PZT 50/50 (Pb2ZrTiO6) (space group #99); DFT-PBEsol; static dielectric constant κ: 128.0 [lab value: PbZr0.5Ti0.5O3 (tetragonal perovskite, mainly c-axis oriented, slight rhombohedral content, P4mm): static permittivity 250 (film, along c, 300 K, LCR meter)]
Al2AsP (space group #156), +2% strain applied along the [0001] axis; DFT (LDA); static dielectric constant κ: 11.1
lithium bismuthide (Li3Bi) (space group #194); DFT-PBEsol (remark: doubtful); static dielectric constant κ: 14.0
zinc-blende AlAs (space group F-43m), +1.5% biaxial strain in the (001) plane; DFT-PBE; static dielectric constant κ: 11.8 [lab value: unstrained AlAs (zincblende, F-43m): static permittivity 10]
AlN (space group F-43m), +2% biaxial strain in the (111) plane; DFT-PBE; static dielectric constant κ: 9.0 [lab value: AlN (F-43m): static permittivity 8.07 (film, from the ellipsometric dielectric function)]
AlGaN2 (space group #123), -0.5% strain applied along the [110] axis; PBE+D3(BJ); static dielectric constant κ: 30.1
C5Si4Sn (space group #156); DFT-PBEsol; static dielectric constant κ: 11.2
calcium fluoride (CaF2) (space group #225), sheared by +4.5% between the [001] and [110] axes; DFT-r2SCAN; static dielectric constant κ: 7.2 [lab value: unstrained CaF2 (cubic, Fm-3m): static permittivity 6.81 (single crystal, 300 K)]